Calculated properties

compound & symmetry & case & method & volume [Å³/atom] & experiment \\
\hline
Ni3S2 & R32 & - & DFT-PBEsol & 12.9 & volume 13.50 Å³/atom (diffraction) \\
Ti$_3$Sr$_2$BaO$_9$ & P$\bar{3}$m1 & biaxial ε$_∥$ = +0.5%, (0001) plane & SevenNet-0 (machine-learned potential) & 12.6 & - \\
ordered GeS$_{0.25}$Se$_{0.75}$ & Pm & - & rev-vdW-DF2 & 22.8 & - \\
BiPt$_2$SrP & I4mm & - & DFT-PBEsol & 21.6 & - \\
Mg2La & Immm & - & PET-MAD-S 1.6 (machine-learned potential) & 27.7 & Mg2La (Fd-3m): volume 28.14 Å³/atom (diffraction) \\
Al$_4$SnZnO$_8$ & C2/m & - & DFT-PBEsol & 10.6 & - \\
BiInCuZr & P4/nmm & biaxial ε$_∥$ = -1%, (001) plane & DFT-PBE & 21.2 & - \\
Ge$_2$In$_2$Te$_5$ & P$\bar{3}$m1 & - & rVV10 & 30.8 & - \\
SbO$_2$ & I4$_1$/amd & - & DFT-PBEsol & 15.4 & SbO2 (Pna21): volume 12.81 Å³/atom (diffraction) \\
Nb$_3$ZrN$_4$ & R$\bar{3}$m & under 4 GPa pressure & PET-MAD-S 1.6 (machine-learned potential) & 11.0 & - \\
HfSiC2 & R3m & +1.5% biaxial strain in the (0001) plane & DFT-PBE & 13.6 & - \\
Zr$_2$LaKO$_6$ & Pmm2 & - & SevenNet-l3i5 (machine-learned potential) & 14.8 & - \\
TiSiC2 & P3m1 & P3m1 order with 38% unlike pairs & SevenNet-l3i5 (machine-learned potential) & 11.8 & - \\
ordered InSe$_{0.5}$S$_{0.5}$ & P3m1 & - & DFT (LDA) & 26.4 & - \\
HgSiN$_2$ & P3m1 & biaxial ε$_∥$ = +2.4%, (11$\bar{2}$0) plane & MACE-MPA-0 (machine-learned potential) & 12.8 & - \\
NbTa$_2$HfN$_4$ & Cmmm & under 4.5 GPa pressure & DFT-PBE & 10.8 & - \\
orthorhombic GeTe & - & - & rev-vdW-DF2 & 27.0 & GeTe (Fm-3m): volume 26.81 Å³/atom (diffraction) \\
ordered Hf$_{0.75}$Zr$_{0.25}$O$_2$ & P$\bar{4}$2m & -2% axial strain in the [001] direction & PET-MAD-S 1.6 (machine-learned potential) & 11.0 & - \\
BaSr2Ti2SnO9 & P3m1 & - & PET-OMat-S (machine-learned potential) & 13.1 & - \\
Al$_2$YLaO$_6$ & Imm2 & - & DFT-PBE & 10.8 & - \\
quartz-type GaPO$_4$ & - & under 16 GPa pressure & AM05 & 10.2 & GaPO4 (P3121) at ambient pressure: volume 12.60 Å³/atom (173 K, diffraction) \\
CdZnW2O8 & P2 & - & DFT-PBE & 12.3 & - \\
MoCoB & Pnma & -0.5% biaxial strain in the (010) plane & LAK & 10.3 & unstrained MoCoB (Pnma): volume 10.26 Å³/atom (diffraction) \\
AgLi$_4$F$_5$ & C2/m & biaxial ε$_∥$ = -0.75%, (001) plane & DFT-PBE & 10.4 & - \\
KLi4NbO5 & P-1 & +1.5% biaxial strain in the (001) plane & DFT-PBEsol & 11.0 & - \\
gamma-InSe & - & under 1.5 GPa pressure & PBE+D3(BJ) & 28.0 & - \\
half-Heusler BiNiSc & - & - & DFT (r2SCAN) & 20.1 & - \\
B2 AuLu & Pm$\bar{3}$m & biaxial ε$_∥$ = +2%, (001) plane & DFT-PBEsol & 21.3 & unstrained AuLu (Pm-3m): volume 21.35 Å³/atom (diffraction) \\
ordered Hf$_{0.2}$Zr$_{0.8}$O$_2$ & I4/m & biaxial ε$_∥$ = +1.5%, (100) plane & DFT-PBE & 11.4 & - \\
RuPdNi2Ge4 & Pm & -2.25% biaxial strain in the (001) plane & DFT (r2SCAN) & 14.1 & - \\
Ti$_2$CSi & R$\bar{3}$m & - & DFT-PBEsol & 12.8 & - \\
ordered AlAs$_{0.75}$Sb$_{0.25}$ & R3m & biaxial ε$_∥$ = -1%, (0001) plane & DFT-PBE & 24.8 & - \\